Computed values

| formula | symmetry | system | method | remark | result | experiment |
|---|---|---|---|---|---|---|
| PdNi2Au3Sn6 (10-10) | P-3m1, no. 164 | 10.7 Å film | HSEsol | - | calculated band-gap energy 0.00 eV | - |
| φ-AgIn2 | I4/mcm, no. 140 | Cd_Ag defect, 25% Cd | WC | - | DOS within ~0.4 eV of E_F 0.394 states/eV per atom | - |
| xifengite (Fe5Si3) | - | Li_Fe defect (15-fold site), 1 in 20 | HISS | - | DOS within ~0.4 eV of E_F 0.194 states/eV per atom; spin polarisation near the Fermi level -8.07 %; total magnetic moment per cell 39.15 Bohr magnetons; maximum site-projected spin moment 2.710 Bohr magnetons | - |
| CdI2 | P-3m1, no. 164 | nanosheet, 3 layers | HSE06+D3 | - | calculated direct band gap 3.508 eV | CdI2 (P63mc): smallest direct gap = 3.8 eV (at an unstated temperature, by optical reflectivity, on a single crystal) |
| InAl5As6 (100) | C2, no. 5 | 6.1 Å film | HSEsol | - | E_vac − E_CBM 4.81 eV | - |
| Ti4Ru5Sn (101) | P4/mmm, no. 123 | 9.0 Å film | HISS | - | electron work function 3.63 eV | - |
| D022 TaAl3 | I4/mmm | Sb substituting for Al (site 1 of 2), 1 in 27 | r2SCAN meta-GGA | - | substitutional energy 2.45 eV | - |
| CoPSe | Pbca | - | r2SCAN meta-GGA | - | formation enthalpy -0.49 eV atom⁻¹ | - |
| Na2CdSiSe4 | I-42m | - | r2SCAN meta-GGA | - | volume per atom 23.9 Å3/atom | - |
| Hf2Ta3V2C7 | R3m, no. 160 | P_C defect (site 3 of 7), 14.3% P | r²SCAN+rVV10 | - | DOS within ~0.4 eV of E_F 0.432 states/eV per atom | - |
| Sb8Te3 | C2/m, no. 12 | N_i^× defect, 33-atom cell, Sb-rich | TM | doubtful: it includes the strain energy of another functional's geometry | formation energy E_f 2.10 eV | - |
| In6GaAs6Sb | P1, no. 1 | V_As^× defect (site 3 of 6), 28-atom cell | r2SCAN meta-GGA | - | mean radial displacement of the defect's first coordination shell (positive outward) -0.165 Å; largest displacement of a host atom 1.057 Å | - |
| Ta5Nb2 | - | (101)-oriented film, about 10 Å thick ({710} on the underlying cubic axes), with V for the outermost Ta | r2SCAN meta-GGA | - | DOS within ~0.2 eV of E_F 1.032 states/eV per atom | - |
| Sc3Cu4Si2 (10-10) | P-62m, no. 189 | 11.0 Å film | DFT (PBEsol) | - | electron work function 3.56 eV | - |
| MgAl2O4 spinel | Fd-3m | - | HISS | - | calculated largest energy gap near the Fermi level 8.365 eV; calculated energy separation between the highest filled and lowest empty states 8.365 eV | - |
| MnI4 | P-1, no. 2 | - | PBEsol+DMFT | - | largest screened d-shell local moment in the paramagnetic phase 3.728 Bohr magnetons; max. instantaneous d moment 3.903 Bohr magnetons | - |
| Hf4ZrRh | P4/mmm, no. 123 | - | PET-OMat-S (machine-learned potential) | - | bulk modulus K 108 GPa | - |
| BaCaPb (100) | P4/nmm, no. 129 | 10.5 Å film | r2SCAN meta-GGA | - | surface energy per unit area 0.60 J/m^2 | - |
| WRu2Ga | P4/mmm | - | DFT (PBEsol) | without LO-TO splitting | highest optical phonon frequency at Γ 228 cm⁻¹ | - |
| cubic BaZrO3 | Pm-3m | Gd substituting for Ba, 25% Gd | DFT (PBEsol) | doubtful | total magnetic moment per cell 6.6 Bohr magnetons; maximum site-projected spin moment 6.676 Bohr magnetons | - |
| YCo2Ga2 | Cmme, no. 67 | Ti_Y defect, 1 in 6 | r2SCAN meta-GGA | - | unit-cell parameter a 5.687 Å; unit cell dimension b 5.683 Å; cell length c 9.642 Å; average distance from the impurity site to the 16 nearest atoms 3.084 Å; ΔV/V (per-atom volumes) -1.225 % | - |
| Mo3VSe8 | P-6m2, no. 187 | v_Mo^× defect (site 2 of 2), 36-atom cell | r²SCAN+rVV10 | doubtful | total magnetic moment per cell 5.29 Bohr magnetons | - |
| Mo5Al3 | I4/mcm | (001) surface, 6.6 Å film | HSE06 hybrid DFT | - | calculated band-gap energy 0.00 eV | - |
| rock-salt TaC | Fm-3m, no. 225 | - | MS-B86bl | - | DOS within ~0.4 eV of E_F 0.304 states/eV per atom | - |